DFT results

* orthorhombic AuCaSi3Sr (Fmmm), neutral antisite Ca on the Sr sublattice (Ca(Sr)), simulation box of 24 atoms: r2SCAN meta-GGA avg. 1NN radial relaxation around the defect (+ outward, − inward) -0.028 Å, largest displacement magnitude among host-lattice atoms 0.040 Å
* monoclinic Al6NiTa (C2): DFT (PBEsol) mean atomic volume 14.9 Å³/atom
* orthorhombic PS4Sb (C222_1), (110) surface plane, d_slab = 10.9 Å: TASK (remark: doubtful: the cells may differ in a second way, such as a distortion that only some of them made, so their differences needn't come from the stated change) ionization potential 6.51 eV
* tetragonal AlCuNi2 (I4/mmm), Ga incorporated on the Al sublattice (Ga(Al)), site fraction 1/8: PBEsol+DMFT largest screened d-shell local moment in the paramagnetic phase 0.044 Bohr magnetons, max. d-shell μ_inst 0.961 Bohr magnetons
* inverse spinel Ga2NiO4 (Imma), N incorporated on the O sublattice (N(O)) (next to 3 Ga and 1 Ni), site fraction 1/16: PBEsol+DMFT (remark: not the ground state) largest screened d-shell local moment in the paramagnetic phase 1.860 Bohr magnetons, max. d-shell μ_inst 1.897 Bohr magnetons
* monoclinic C4HfMoTi2 (C2/m): r2SCAN meta-GGA formation enthalpy -0.81 eV/atom
* orthorhombic Ba2F12HfZr (C222): revTPSS (remark: doubtful: it includes the strain energy of another functional's geometry) mixing energy relative to BaZrF6 and BaHfF6 in the Cmme structure 0.038 meV atom⁻¹
* CdZn2HgSe4 (I-4): DFT-LDA electron effective mass m* 0.04 m₀
* tetragonal Al2Pd5Y (I4/mmm), (100) surface plane, d_slab = 4.1 Å: DFT (PBEsol) workfunction 4.20 eV
* IrB (P4/nmm), (100) surface, 12.8 Å film: HISS density of electronic states g(E) within roughly 0.2 eV on either side of the Fermi level 0.284 states/eV per atom
* rhombohedral AgAl3Ni (R3m), (11-20) surface plane, d_slab = 8.5 Å: DFT (PBEsol) density of electronic states g(E) within roughly 0.2 eV on either side of the Fermi level 0.507 states/eV per atom
* FeWO4Cl (P4/nmm), sheet, 1 layer: PBEsol+DMFT (remark: not the ground state) largest screened d-shell local moment in the paramagnetic phase 4.672 Bohr magnetons, max. d-shell μ_inst 4.704 Bohr magnetons
* MnCo3Ga4 (P4/mmm): PET-OMat-S (machine-learned potential) arithmetic mean of the Voigt and Reuss shear moduli 65.00 GPa, modulus of elasticity (Hill average) 170.1 GPa, stiffness matrix element C11 234.9 GPa, stiffness matrix element C12 91.98 GPa, stiffness matrix element C13 127.9 GPa, stiffness matrix element C33 170.9 GPa
* Pt2AgZn2 (P4/mbm): r2SCAN meta-GGA formation enthalpy -0.42 eV/atom
* rhombohedral C4NZr8 (R-3m): HISS calculated VBM–CBM gap 0.00 eV
* rhombohedral Ge8Si5Sn3 (R3m), neutral vacant Sn site (Va(Sn)) (site 1 of 3), simulation box of 48 atoms: BEEF-vdW density of electronic states g(E) within roughly 0.4 eV on either side of the Fermi level 0.156 states/eV per atom
* C2Ce, (110)-oriented film, approximately 10 Å thick, with La on the outermost Ce sites: vdW-DF2 density of electronic states g(E) within roughly 0.2 eV on either side of the Fermi level 1.066 states/eV per atom
* tetragonal Ba2BiNbO6 (I4/m), Zr incorporated on the Nb sublattice (Zr(Nb)), site fraction 1/4: r2SCAN meta-GGA calculated largest energy gap near the Fermi level 2.300 eV, calculated E_LUMO − E_HOMO 0.000 eV; vs experiment: Ba2BiNbO6 (double perovskite, R-3): band gap = 2.8 eV (film, 300 K, UV-vis-NIR absorption)
* Cr8Ru5, (10-11)-oriented film, approximately 8 Å thick, with Mo on the outermost Cr sites: DFT (PBEsol) density of electronic states g(E) within roughly 0.2 eV on either side of the Fermi level 1.182 states/eV per atom
* tetragonal AlBaGa (P4/nmm): HSE06 hybrid DFT calculated VBM–CBM gap 0.00 eV
* tetragonal Se4Ti5 (I4/m), Ir incorporated on the Ti sublattice (Ir(Ti)) (12-fold site), site fraction 1/15: DFT-LDA (remark: doubtful: it includes the strain energy of another functional's geometry) ΔE_sub 0.99 eV
* angelellite (Fe4As2O11) (P-1), Mn substituting for Fe (site 2 of 2), 1 in 8: r2SCAN meta-GGA (remark: not the ground state) cell length a 5.043 Å, cell parameter along the b axis 6.566 Å, c lattice constant 6.600 Å, average bond length at the dopant site (6 nearest neighbors) 2.018 Å, atomic volume change ΔΩ/Ω0 -0.024 %
* tetragonal NiPd6Sn (P4/mmm): DFT (PBEsol) (remark: doubtful: the average over energy may be far from the value at the Fermi level itself, and can even change the other way) density of electronic states g(E) within roughly 0.4 eV on either side of the Fermi level 1.340 states/eV per atom
* monoclinic Al2In2PSb3 (Cm), (010) surface plane, d_slab = 8.7 Å: r²SCAN+D3(BJ)-ATM+SOC (remark: doubtful: it includes the strain energy of another functional's geometry) surface energy per unit area 0.65 J m⁻²